WNi [P4/mmm], -1.2% (001) biaxial strain; DFT (PBEsol); cell length a: 2.620 Å; lattice parameter c: 3.747 Å; crystallographic density D$_x$: 15.66 g/cc; avg. NN distance r$_{NN}$: 2.620 Å; distance from tungsten to the closest atom in its first coordination shell: 2.620 Å; longest W bond length in the first coordination shell: 2.635 Å
CoNi$_3$Si$_8$ [Pmmm], -0.75% (001) biaxial strain; DFT (PBEsol); DOS within ~0.4 eV of E$_F$: 0.191 states/eV per atom; E$_{strained}$ − E$_{unstrained}$: 1.552 meV atom⁻¹; mean in-plane stress (negative in compression): -2.555 GPa
Rb2PtF6 [P-3m1], on the lattice of K2PtF6; DFT (PBE); static relative permittivity: 5.4
InBNP [P$\bar{6}$m2], in the GaBNP lattice; rev-vdW-DF2; avg. NN distance r$_{NN}$: 2.075 Å; average of the 3 shortest interatomic distances from the In site: 2.075 Å
orthorhombic tridymite (SiO$_2$) [C222$_1$]; Tersoff (force field); average volume per atom: 15.7 Å³ per atom; vs lab value: volume = 15.08 Å³/atom (diffraction)
Sn$_4$S$_5$Se$_3$ [Cm], at a pressure of 4 GPa; HSEsol; calculated band gap: 0.90 eV; vs lab value: SnS1.25Se0.75 (alloy, P-3m1) at ambient pressure: optical gap = 1.71 eV (300 K, piezoreflectance)
RhCuAl$_2$ [P4/mmm]; DFT-LDA; DOS within ~0.2 eV of E$_F$: 0.285 states/eV per atom; mean carrier speed at the Fermi energy: 7.295 10⁵ m/s
cubic AlLaO3 [Pm-3m], +1% uniaxial strain along [110]; MACE-MPA-0+D3(BJ) (machine-learned potential); average volume per atom: 10.9 Å³ per atom; vs lab value: unstrained AlLaO3 (Pm-3m): volume = 11.08 Å³/atom (diffraction)
PtNi$_2$RuAl$_2$ [P4mm]; PET-OMat-S (machine-learned potential); lowest optical phonon frequency at Γ (imaginary shown as negative): 104.3 cm⁻¹
ScGaN$_2$ [P4/mmm], under uniaxial strain of +0.8% in the [110] direction; optB88-vdW; E$_{strained}$ − E$_{unstrained}$: 0.540 meV atom⁻¹; uniaxial stress (+ tensile, − compressive): 2.162 GPa
HfNbCN [P4/mmm]; DFT (PBEsol); average volume per atom: 11.2 Å³ per atom
Zn$_5$S$_4$Se [I$\bar{4}$m2], +2.4% (001) biaxial strain; DFT-LDA; directional harmonic mean hole mass ⟨1/m$_h$*⟩⁻¹: 0.317 m_0
hexagonal K$_3$Sb, at a pressure of 2 GPa; PET-OMAD-S (machine-learned potential); average volume per atom: 36.7 Å³ per atom; vs lab value: K3Sb (P63/mmc) at ambient pressure: volume = 42.02 Å³/atom (diffraction)
HfTiSe$_2$Te$_2$, nanosheet, uniaxial strain of +2.4% in the sheet plane, transverse to the shortest primitive vector; SCAN; electron work function: 5.11 eV
Ta$_3$TiSi$_4$ [Pm$\bar{3}$m]; rSCAN; average volume per atom: 16.8 Å³ per atom
HfW2TiO8 [Cmmm]; DFT (PBEsol); average volume per atom: 11.3 Å³ per atom
K2NaScF6 [P4/mmm], +1.6% biaxial strain in the (110) plane; WC; calculated minimum vertical band gap: 4.898 eV
SrCaZr$_2$O$_6$ [Imm2], at a pressure of 15 GPa; DFT-LDA; longest O bond length in the first coordination shell: 2.234 Å; volumetric strain: -7.206 %
InGaMgO$_4$ [R3m]; DFT (PBEsol); average volume per atom: 11.7 Å³ per atom
ZrS$_2$ [P$\bar{3}$m1]; PBE+D3(BJ); average volume per atom: 21.8 Å³ per atom
LaYGa$_2$O$_6$ [P4/mmm], at a pressure of 6 GPa; DFT (PBEsol) (remark: doubtful); directional harmonic mean hole mass ⟨1/m$_h$*⟩⁻¹: 0.911 m_0
HfZr3O8 [Amm2], +2.25% uniaxial strain along [010], other dimensions held; HSE06@PBE; calculated band gap: 5.97 eV
CdZn$_3$O$_4$ [Amm2]; r2SCAN meta-GGA; electron effective mass m*: 0.15 m_0
NbSiC2 [P3m1], +1.2% uniaxial strain along [0001]; PET-MAD-S 1.6 (machine-learned potential); average volume per atom: 12.3 Å³ per atom